Cs2Na2SeTe (P4mm) was studied in r2SCAN+D3(BJ), where its calculated energy band gap equals 2.65 eV. Within vdW-DF-cx, rutile SnO2 (P42/mnm) is found to have a calculated energy band gap of 0.22 eV. As measured, it has a band gap of 3.6 eV (tetragonal). LaOsSi3 (I4mm) (keeping the LaFeSi3 lattice) was studied in HSE06, where its calculated energy band gap equals 0.00 eV. LiTaSe2 (P-6m2) was studied in WC, where its calculated energy band gap equals 0.52 eV. Within TPSSh, velikite (Cu2HgSnS4) (ε = -2.4% along [100], all other strain components zero) is found to have a calculated energy band gap of 0.46 eV. In experiments on unstrained Cu2HgSnS4 (I-42m), the optical gap is 0.9 eV (at an unstated temperature). Within DD-r2SCANH, fergusonite LuNbO4 (C2/c) (uniaxially strained by +1.6% along [100]) is found to have a calculated energy band gap of 6.12 eV. Within PBEsol, Zr2RuHg (P4/mmm) (keeping the Zr2RuZn lattice) is found to have a calculated energy band gap of 0.00 eV. Within HSE06, MoRuAu (Fmm2) is found to have a calculated energy band gap of 0.00 eV. Within HSE06, rhombohedral KNbO3 is found to have a calculated energy band gap of 3.87 eV. Within LMBJ, SiGe (Fmmm) (-1.5% equibiaxial strain in (001), other strain components zero) is found to have a calculated energy band gap of 0.51 eV. Experiment gives Si0.5Ge0.5 (alloy, amorphous) an optical gap of 1.45 eV (film, hydrogenated a-Si,Ge:H, about 50 at.% Ge, glow discharge, Tauc plot). Within r2SCAN+D3(BJ), InSe (C2/m) (remark: doubtful: it relaxed to a cell whose proportions differ from the given one's by over 8%) is found to have a calculated energy band gap of 1.35 eV. Experiment gives InSe (phase not stated) a band gap of 1.2 eV. Ca2AuO2Br (R-3m) (-1.5% (0001) biaxial strain) was studied in r2SCAN, where its calculated energy band gap equals 3.35 eV. Within HSEsol, YPd2Al (R-3m) is found to have a calculated energy band gap of 0.00 eV. Within r2SCAN0, Na2SnZrSe4 (P2/m) is found to have a calculated energy band gap of 0.95 eV. Y2AgCu3 (P4mm) was studied in r2SCAN, where its calculated energy band gap equals 0.00 eV. Within HSE12s, Pb2SnS3 (Immm) (+1% biaxial strain in the (010) plane) is found to have a calculated energy band gap of 0.34 eV. Within HSE06, SrAuCuSi2 (I-4m2) (uniaxially strained by -1.6% along [001]) is found to have a calculated energy band gap of 0.00 eV. GaPSiS (P3m1) was studied in HSEsol, where its calculated energy band gap equals 1.58 eV. MnOs2Al3 (Cmmm) was studied in LDA, where its calculated energy band gap equals 0.00 eV. SiGe8C (R3m) was studied in HSE06, where its calculated energy band gap equals 0.00 eV. SrSnSSe (P4/mmm) was studied in r2SCAN, where its calculated energy band gap equals 0.21 eV. Within PBEsol, CsDyS2 (P63/mmc) is found to have a calculated energy band gap of 0.00 eV. Within HSE06, Ta2PtCu3 (R-3m) (keeping the Ta2PtAl3 lattice) is found to have a calculated energy band gap of 0.00 eV. Within B1WC, AlSbO4 (P21/c) (keeping the ScSbO4 lattice) is found to have a calculated energy band gap of 2.12 eV. Mg2Si (Fm-3m) (+1% biaxial strain in the (111) plane) was studied in HSE06, where its calculated energy band gap equals 0.56 eV. Measurements on unstrained Mg2Si (antifluorite, Fm-3m) find a band gap of 0.77 eV (0 K). Ge3Si2 (R-3m) (+1.5% biaxial strain in the (0001) plane) was studied in CAM-B3LYP, where its calculated energy band gap equals 3.42 eV. Experimentally, Si0.4Ge0.6 (alloy, amorphous) has an optical gap of 1.41 eV (film, hydrogenated alloy). Ti2CoAl2 (P-1) was studied in HSE06, where its calculated energy band gap equals 0.00 eV. Within HSEsol+SOC, LiAgO2 (C2/c) is found to have a calculated energy band gap of 2.57 eV. Within HSE06, KGaGeSe2S2 (C2) is found to have a calculated energy band gap of 3.35 eV. Sc3AlN4 (I4/mmm) (at 2.5 GPa) was studied in PBEsol, where its calculated energy band gap equals 0.22 eV. Within HSE06, WCu4Al3 (P4/mmm) (remark: doubtful: it relaxed to a cell whose proportions differ from the given one's by over 8%) is found to have a calculated energy band gap of 0.00 eV. Within vdW-DF-cx+U, BeCdHgS3 (Cm) is found to have a calculated energy band gap of 0.83 eV.